Simulation summary

Calculations on Si4TaTi3 (space group Pmmm) (under biaxial strain of +4.5% in the (001) plane) with PBEsol yield a mean density of states in a window of roughly ±0.2 eV centred on EF of 0.624 states/eV per atom, a total energy per atom referenced to zero strain of 26.42 meV per atom and a mean in-plane normal stress in the tension-positive convention of 6.216 GPa.
Calculations on wurtzite aluminum nitride (pressurized to 10 GPa) with HSE06@PBE yield a calculated min. direct gap of 5.902 eV. In experiments on AlN (adamantine, P63mc) at ambient pressure, the band gap is 6.2 eV (300 K).
Calculations on simple cubic bismuth with SCAN yield a mean atomic volume of 33.6 Å^3/atom. Experimentally, Bi (R-3m) has a volume of 34.99 Å³/atom (4 K, diffraction).
With PBE, we obtain for cubic cesium lead bromide (space group Pm-3m) (uniaxial [110] strain of +2%, laterally clamped) a calculated bandgap of 1.75 eV.
With WC, we obtain for B8CoFe5Ni2 (space group Pm) a calculated bandgap of 0.00 eV.
With LDA, we obtain for Mo5N6Ta (space group C2/m) (under biaxial strain of +1% in the (001) plane) a mean atomic volume of 9.9 Å^3/atom.
With MACE-MPA-0+D3(BJ) (machine-learned potential), we obtain for In4P2AsSb (space group R3m) (remark: doubtful: the cell is unstable against strain in DFT) a G_VRH of 19.91 GPa, a VRH-averaged elastic modulus E of 53.63 GPa, an elastic modulus C11 of 92.65 GPa, an elastic modulus C12 of 44.59 GPa, an elastic modulus C13 of 38.74 GPa and an elastic modulus C33 of 94.43 GPa.
Calculations on Nb2NiO8Pb2 (space group P2_1/m) with PBE+U yield an E_f of -2.25 eV atom⁻¹.
Calculations on GaAl3O6 (space group R3) (-2% uniaxial strain along [11-20]) with PBEsol yield an average electron effective mass of 0.38 mₑ.
Calculations on As2Ga3InSb2 (space group Cmm2) with PBE (remark: doubtful) yield a Debye characteristic temperature from elastic data of 248.2 K.
With GFN1-xTB (tight binding), we obtain for NbSe4W (space group P-3m1) a mean density of states in a window of roughly ±0.4 eV centred on EF of 0.546 states/eV per atom.
Calculations on lithium hydride (space group Fm-3m) (-0.8% uniaxial deformation along [111]) with GW (G0W0 from LDA) yield a calculated min. direct gap of 4.622 eV.
Calculations on AsNbPTa (space group Imm2) with PBE yield a longest center-to-vertex distance in the Ta coordination polyhedron of 2.616 angstrom.
With r2SCAN, we obtain for Bi2Mn3Zr3 (space group R32) a magnetization M of 0.95 Bohr magnetons per atom.
Calculations on NbMo2 (space group P-3m1) (+1.5% shear strain between [1-100] and [0001]) with PET-OMat-S (machine-learned potential) yield a total energy per atom referenced to zero strain of 1.157 meV per atom and a stress in shear of 1.494 GPa.
With PBE, we obtain for CHf5N4 (space group R-3m) ((0001) in-plane biaxial strain of +3%, no out-of-plane cell relaxation) a calculated bandgap of 0.00 eV.